Simulation summary

| formula | space group | system | measured | theory | remark | result |
|---|---|---|---|---|---|---|
| Hg2Zn3Te5 | I-4m2 | +1.5% biaxial strain in the (001) plane | - | GGA-PBEsol | - | atomic volume 31 Å³ per atom |
| Eu2STe | P4/mmm | +3% uniaxial strain along [100] | - | r²SCAN | - | average Fermi velocity 0.411 10⁵ m/s; spin polarization near EF 99.36 %; max. atomic spin moment ms 6.556 Bohr magnetons; elastic strain energy 5.157 meV per atom; σ (uniaxial, tension positive) 1.886 GPa |
| cubic CsSnCl3 | - | - | volume = 33.35 Å³/atom (diffraction) | LDA | - | atomic volume 32 Å³ per atom |
| C2H12F6N6Ti | C2/m | +1.2% biaxial strain in the (001) plane | - | r²SCAN0 | - | calculated Eg 5.6 eV |
| KAsF4 | Pmn21 | - | - | r²SCAN | - | effective mass of electrons 1.62 m_0 |
| C16H12N8Se2 | P-1 | - | - | SCAN0 | - | calculated direct gap Eg,dir 3.733 eV |
| Sr2FeWSe6 | Fm-3m | - | - | GGA-PBEsol | - | E_form -0.7 eV per atom |
| NaAlS2 | R3m | on the lattice of AgAlS2 | - | HSE | - | calculated direct gap Eg,dir 4.024 eV; median energy of optical transitions 8.024 eV |
| MgHgS2 | Cm | -1% biaxial strain in the (001) plane | - | GGA-PBEsol | - | atomic volume 24 Å³ per atom |
| ZnIn2SnN4 | Pm | - | - | r²SCAN | - | average In-site bond length (4 nearest neighbors) 2.150 Å |
| CsRb2ReO4 | I-4 | - | - | PET-OMat-S (machine-learned potential) | - | wavenumber of the lowest-lying optical phonon at the Brillouin zone centre (negative if imaginary) 24.95 cm⁻¹ |
| Fe7Co5MnNi | P4mm | - | - | PET-OMat-S (machine-learned potential) | - | wavenumber of the lowest-lying optical phonon at the Brillouin zone centre (negative if imaginary) 60.98 cm⁻¹ |
| Ge7Si | P-4m2 | -1% uniaxial strain along [100] | - | GFN1-xTB (tight binding) | - | atomic volume 24 Å³ per atom |
| W3Mo4 | Fmm2 | +1.6% uniaxial strain along [001] | - | PBEsol+DMFT | - | maximum PM-phase persistent d-shell moment 0.103 Bohr magnetons; largest equal-time local magnetic moment of any d shell 1.753 Bohr magnetons; quasiparticle mass renormalisation 1.065 |
| Mg2RuIn | P63/mmc | - | - | PET-OMAD-S (machine-learned potential) | - | K0 83 GPa |
| Co2SiGe | Cm | -1.6% uniaxial strain along [001] | - | GGA-PBEsol | - | atomic volume 12 Å³ per atom |
| SnGe12Si | R3m | - | - | LDA | doubtful: it includes the strain energy of another functional's geometry | E_form 0.0 eV per atom |
| Ta2Al3 | Cmcm | at 15 GPa | - | LDA | - | average DOS within approximately ±0.2 eV of the Fermi level 0.544 states/eV per atom |
| NiCuAl | Imma | - | - | MS-PBEl | doubtful: it includes the strain energy of another functional's geometry | E_form -0.3 eV per atom |
| CS2 | R-3c | - | CS2 (Cmce): density = 1.554 g/cm³ | r²SCAN+D3(BJ) | - | ρ_calc 1.607 g/cm^3; average nearest-neighbour interatomic distance 1.551 Å; a 11.98 Å; length of lattice vector c 15.20 Å; average distance from the S site to its first coordination shell 1.551 Å |
| AgSb2Cl12 | P-1 | - | - | r²SCAN+D3(BJ) | - | E_form -0.8 eV per atom |
| layered hexagonal MgMoN2 | - | -1.5% biaxial strain in the (0001) plane | - | PBE0@PBE | - | calculated direct gap Eg,dir 3.122 eV |
| TaPt5 | P-62m | - | - | GGA-PBEsol | - | average DOS within approximately ±0.2 eV of the Fermi level 0.700 states/eV per atom |
| Sr3CuPtO6 | C2/c | - | volume = 13.80 Å³/atom (293 K, diffraction) | GGA-PBEsol | - | atomic volume 14 Å³ per atom |